Ga₂AlAsTeS₂ [Cm] was studied in r2SCAN meta-GGA, where its enthalpy of formation equals -0.63 eV per atom.

Within r2SCAN meta-GGA, Sr₂MgGa₂As₄ [C2/m] is found to have an avg. distance from Sr to its 7 NNs of 3.265 Å.

the Ni₂AlP(001) surface [P2₁/c] (7.8 Å thin film) was studied in vdW-DF3-opt1, where its electronic DOS in a window of about ±0.2 eV centered on the Fermi energy equals 0.590 states/eV per atom.

BaLaNO [R3m] was studied in r2SCAN meta-GGA, where its enthalpy of formation equals -2.10 eV per atom.

A (001) film of HfZrCuSi₄ (thickness t ≈ 7 Å (ordered-cell indices), Au substitution at the outermost Cu sites) was studied in SG4, where its work function Φ equals 4.37 eV.

Within r²SCAN+D3(BJ)+SOC, LaOs₂B₂ [Fddd] is found to have an electronic DOS in a window of about ±0.4 eV centered on the Fermi energy of 0.435 states/eV per atom.

the BaMgAl₂Si(010) surface [Imm2] (9.2 Å thin film) was studied in SCAN+rVV10 (remark: doubtful), where its electronic DOS in a window of about ±0.2 eV centered on the Fermi energy equals 0.573 states/eV per atom.

Within PET-OMat-S+D3(BJ) (machine-learned potential), Ga₆Al₉As₂P₁₀Sb₃ [P1] (two solute atoms far from each other) is found to have a pairwise interaction energy ΔE_int (positive = repulsive) of 0.032 eV.

the Sc₄RhGa₃(110) surface [P4/mmm] (7.0 Å thin film) was studied in HSEsol, where its theoretical energy gap equals 0.00 eV.

Within DFT (PBEsol), cadmium-site aluminum (AlCd) in Cs₂CdNiF₆ [Fm-3m] (1 of 4 replaced) (remark: not the ground state) is found to have a lattice constant a of 8.567 Å, a mean distance between the dopant and its 6 nearest neighbours of 1.845 Å and a ΔV_atom/V_atom of -0.759 %.

A (110) film of TaNiGa (~12 Å thick, outermost Ga replaced by Al) was studied in HISS+SOC, where its theoretical energy gap equals 0.00 eV.

A sheet of MoSeTe [P6₃mc] (4 monolayers) was studied in r²SCAN+D3(BJ), where its theoretical energy gap equals 0.00 eV.

Neutral copper at an interstitial site (Cuᵢ) in MoVS₃Se [Pmm2] (24-site supercell, all Δμ = 0 relative to the elemental phases) was studied in MACE-MPA-0 (machine-learned potential) (remark: doubtful: it includes the strain energy of another functional's geometry), where its formation energy equals 0.49 eV.

the LaLuO₃(11-20) surface [P3m1] (3.7 Å thin film) was studied in DFT (PBEsol), where its ionisation energy equals 4.54 eV.

Vanadium-site iron (Fe_V) in VOF₂ [Cc] (1 of 8 replaced) was studied in DFT (PBEsol), where its lattice constant a equals 9.144 Å, its cell length b equals 5.300 Å, its lattice parameter c equals 5.300 Å, its average distance from the dopant atom to the nearest neighboring atom equals 1.772 Å and its ΔV_atom/V_atom equals 1.176 %.

Within DFT (PBEsol), ScHfP₂ [I4₁/amd] is found to have an electronic DOS in a window of about ±0.4 eV centered on the Fermi energy of 0.314 states/eV per atom.

Within HSE06 hybrid DFT, RbK₂TiCl₆ [R-3] is found to have a net spin moment of 0.10 Bohr magnetons per atom.

Within DFT (PBEsol), silicon-site bismuth (BiSi) in orthorhombic Cu₂ZnSiS₄ (1 of 4 replaced) (remark: doubtful: the moment doesn't fit the electron count, so bands are partly filled on this k-mesh) is found to have a theoretical maximum gap around the Fermi energy of 1.326 eV and a theoretical electronic gap between occupied and empty levels of 0.000 eV. In experiments on undoped Cu2ZnSiS4 (orthorhombic wurtz-stannite, Pmn21), the optical gap is 3.25 eV (optical band edge).

Within optPBE-vdW, platinum-site manganese (MnPt) in L12 Pt₃Al (1 of 24 replaced) is found to have an electronic DOS in a window of about ±0.4 eV centered on the Fermi energy of 0.552 states/eV per atom, a DOS spin polarization near E_F of 9.79 %, a M_tot per cell of 4.126 Bohr magnetons and a largest atomic spin magnetic moment of 3.505 Bohr magnetons.

Ir₂PbGe [Pmc2₁] was studied in r2SCAN meta-GGA, where its atomic volume equals 18.7 Å³/atom.

the Sn₄SeTe₃(110) surface [P2/c] (11.1 Å thin film) was studied in HISS, where its ionisation energy equals 4.39 eV.

Within HSE06 hybrid DFT, Na₂GeSe₃ [P2₁/c] is found to have a lattice constant a of 7.199 Å, a cell length b of 16.33 Å, a lattice parameter c of 6.090 Å and a β angle of the conventional unit cell of 113.5 degrees. As measured, it has a = 7.097, b = 16.068, c = 6.073 Å (X-ray diffraction, on the paper's own axes).

Within DFT-LDA, TiHfZrTaSe₈ [Cm] is found to have an electronic DOS in a window of about ±0.4 eV centered on the Fermi energy of 0.382 states/eV per atom.

Within DFT (PBEsol), Ta₅Mo₂ [C2/m] is found to have a Debye temperature from elastic constants of 296.1 K.